Calculations on HfV3O8 in Cmmm with PET-OMat-S (machine-learned potential) yield a volume of 11 Å³ per atom. Calculations on 4H-ZnS (started as P63mc (form 2)) with r2SCAN meta-GGA yield a computed smallest direct gap of 2.757 eV. Measurements on it find a band gap of 3.85 eV (4H). Calculations on GaAlO3 in R-3 (+0.75% biaxial strain in the (0001) plane) with MACE-MPA-0 (machine-learned potential) yield a volume of 9 Å³ per atom. Calculations on S in No. 152 with r2SCAN meta-GGA (remark: doubtful: it relaxed to a cell whose proportions differ from the given one's by over 8%) yield a computed smallest direct gap of 2.643 eV. Calculations on B2 SiCo with DFT (PBEsol) (remark: doubtful: the cell is unstable against strain in DFT) yield an elastic constant C11 of 196.8 GPa, an elastic constant C12 of 243.7 GPa and an elastic constant C44 of 80.13 GPa. With DFT-LDA, we obtain for In5GaP6 in No. 156 a computed smallest direct gap of 0.450 eV. With r2SCAN+rVV10, we obtain for MgSnGe2As4 in No. 8 (remark: doubtful) a density of states within about 0.2 eV of the Fermi level of 0.087 states/eV per atom. Calculations on Sb2Se3 in Pnma (-1.5% uniaxial strain along [001]) with PET-OMat-S+D3(BJ) (machine-learned potential) yield an energy relative to the unstrained cell of 0.812 meV/atom and a uniaxial stress, positive in tension of -0.671 GPa. Calculations on Ag5PS4Cl2 in No. 38 (+1.6% biaxial strain in the (010) plane) with DFT (PBE) yield a computed smallest direct gap of 1.610 eV. With DFT (PBEsol), we obtain for TaMoCo6 in No. 123 a density of states within about 0.2 eV of the Fermi level of 1.032 states/eV per atom and a largest spin moment on one atom of 0.012 μB. Calculations on SnSi3O8 in P3 (+3% biaxial strain in the (0001) plane) with DFT (PBEsol) yield an electron effective mass of 0.77 electron masses. With PBE+D3(BJ), we obtain for Sn2O in No. 141 a volume of 20 Å³ per atom. With MEAM (force field), we obtain for TiN (+2% biaxial strain in the (110) plane, other dimensions held) an energy relative to the unstrained cell of 15.11 meV/atom and a mean in-plane stress, positive in tension of 12.11 GPa. With revPBE, we obtain for Nb3CN2 in No. 164 a density of states within about 0.2 eV of the Fermi level of 0.437 states/eV per atom. With DFT (PBE), we obtain for AgCuHgI4 in No. 16 (-2% biaxial strain in the (001) plane) a volume of 37 Å³ per atom. With HSE06@PBE, we obtain for B3N2P in No. 8 a computed smallest direct gap of 2.567 eV. Calculations on W4Mo in Fmmm with PET-MAD-S 1.6 (machine-learned potential) yield a volume of 16 Å³ per atom. With PBE+D3(BJ), we obtain for WMoS4 in P-6m2 (-2% biaxial strain in the (0001) plane) an energy relative to the unstrained cell of 13.63 meV/atom and a mean in-plane stress, positive in tension of -6.325 GPa. Calculations on Bi2FeAlO6 in R3 with PET-OMat-S (machine-learned potential) (remark: not the ground state) yield a bulk modulus of 116 GPa. Calculations on Ba2SnTiO6 in No. 123 with SevenNet-l3i5 (machine-learned potential) yield a volume of 14 Å³ per atom. Calculations on ZrMoSi4 in P2 with MACE-MPA-0 (machine-learned potential) yield a volume of 15 Å³ per atom. With DFT (PBE), we obtain for YAl2BN4 in No. 6 a density of 3.531 g/cm³, a mean distance to the nearest neighbour of 1.717 Å, a lattice constant a of 5.479 Å, a lattice constant b of 3.377 Å, a lattice constant c of 5.641 Å and a β of the conventional cell of 109.1 °. Calculations on MgSnO2 in No. 107 with SevenNet-l3i5+D3(BJ) (machine-learned potential) yield a shear modulus (Hill average) of 21.28 GPa, a Young's modulus (Hill average) of 57.38 GPa, an elastic constant C11 of 107.7 GPa, an elastic constant C12 of 97.29 GPa, an elastic constant C13 of 24.57 GPa and an elastic constant C33 of 89.23 GPa. With HSE06@PBE, we obtain for Na2BiSbO4 in No. 5 (C2 order with 100% unlike pairs) a computed band gap of 2.1 eV. Calculations on Pb3ZrTi2O9 in Cmmm (at 6 GPa) with r2SCAN meta-GGA yield a lattice constant a of 5.613 Å, a lattice constant b of 16.82 Å, a lattice constant c of 3.992 Å, a density of 8.393 g/cm³, a mean distance to the nearest neighbour of 2.078 Å and a shortest distance from O to its first shell of neighbours of 1.892 Å. Calculations on rock salt CaS with r2SCAN meta-GGA yield an electron effective mass of 0.42 electron masses. Calculations on antiperovskite Na3OCl with PBEsol+D3(BJ) yield a hole mass (harmonic mean over directions) of 1.582 m_e. With SevenNet-0 (machine-learned potential), we obtain for YScAl2N4 in Pmm2 (Pmm2 order with 62% unlike pairs) an energy relative to the Pmm2 order with 46% unlike pairs of 68.51 meV/atom. Calculations on SnSi5C6 in No. 156 (-1.2% biaxial strain in the (10-10) plane) with DFT (PBEsol) yield a computed smallest direct gap of 2.336 eV. With SCC-DFTB (tight binding), we obtain for 4H hexagonal Ag a volume of 19 Å³ per atom. As measured, it has a volume of 18.04 Å³/atom (diffraction). With r2SCAN meta-GGA, we obtain for a 2D form of WSSe (remark: doubtful) an electron affinity of 4.2 eV. With MACE-MPA-0 (machine-learned potential), we obtain for CuCo in No. 187 a lowest optical phonon at the zone centre (negative if imaginary) of 109.6 cm⁻¹.